Calculated properties

1. KLuO$_{2}$ (P6$_{3}$/mmc): MACE-MPA-0 (machine-learned potential) Voigt–Reuss–Hill shear modulus 51.04 GPa, Hill Young's modulus E$_{H}$ 127.9 GPa, c$_{11}$ 190.6 GPa, c$_{12}$ 54.56 GPa, c$_{13}$ 31.28 GPa, c$_{33}$ 167.2 GPa
2. MoNiAl$_{2}$ (P4mm): LDA calculated band gap E$_{g}$ 0.00 eV
3. Mg$_{2}$Zn$_{3}$S$_{4}$Se (R3m): PET-OMAD-S (machine-learned potential) (remark: without LO-TO splitting) highest optical phonon frequency at Γ 399 cm⁻¹
4. BaCaOS (P63mc): SevenNet-l3i5 (machine-learned potential) heat of formation -2.33 eV/atom
5. Sc$_{6}$Al$_{2}$CN (Fm$\bar{3}$m), under uniaxial strain of +2.4% in the [111] direction: r²SCAN+rVV10 average volume per atom 17.9 Å3/atom
6. wurtsalt ZnZrN$_{2}$ (P3m1), +1.5% biaxial strain parallel to (0001): r2SCAN calculated band gap E$_{g}$ 2.51 eV
7. K4Pt2S2TeSe (Cm): PBEsol heat of formation -0.88 eV/atom
8. Ag$_{4}$LiI$_{5}$ (R$\bar{3}$m): PBEsol c$_{33}$ 54.26 GPa, c$_{44}$ 15.79 GPa, Poisson's ratio from the Hill-averaged bulk and shear moduli 0.344, longitudinal wave velocity of the polycrystalline aggregate 2.940 km s⁻¹, polycrystalline shear wave velocity 1.436 km s⁻¹, Θ$_{D}$ (elastic) 160.7 K
9. Lu$_{2}$PtAg (P4/mmm): PET-OMat-S (machine-learned potential) lowest zone-center optical phonon frequency (negative if imaginary) 68.58 cm⁻¹
10. CsK2ScP2O8 (P-3m1), +2.4% uniaxial strain along [11-20]: r²SCAN+rVV10 average volume per atom 14.6 Å3/atom; vs measured: unstrained CsK2ScP2O8 (P-3m1): volume 14.72 Å³/atom (293 K, diffraction)
11. CoSn$_{2}$ (Fm$\bar{3}$m), -1% biaxial strain parallel to (001): MACE-MPA-0 (machine-learned potential) average volume per atom 19.3 Å3/atom; vs measured: unstrained CoSn2 (I4/mcm): volume 18.42 Å³/atom (diffraction)
12. SrCa3Ge4 (Cm), +1% uniaxial strain along [100]: r2SCAN a-axis length 9.335 Å, lattice parameter b 8.096 Å, c 5.951 Å, D$_{calc}$ 4.001 g/cm^3, mean nearest-neighbor separation 2.865 Å, shortest bond length from Ge to its first coordination sphere 2.580 Å